How well do first-principles methods describe EuRhAl4Si2 (P4/mmm)?

Lattice constant a: calculated: PBEsol 4.143 Å | lab: 4.176 Å (single crystal, 295 K, single-crystal X-ray diffraction)
Lattice constant c: calculated: PBEsol 8.198 Å | lab: 8.289 Å (single crystal, 295 K, single-crystal X-ray diffraction)
Volume: calculated: MACE-MPA-0 (machine-learned potential) 18.03 Å³/atom; r2SCAN 17.9 Å³/atom; PBEsol 17.57 Å³/atom | lab: 18.07 Å³/atom (295 K, diffraction)
Net moment: calculated: r2SCAN 0 μB/atom; PBEsol 0.853 μB/atom | lab: 0.875 μB (saturation moment per atom, tetragonal ordered KCu4S3-type, single crystal, 1.8 K, isothermal magnetization)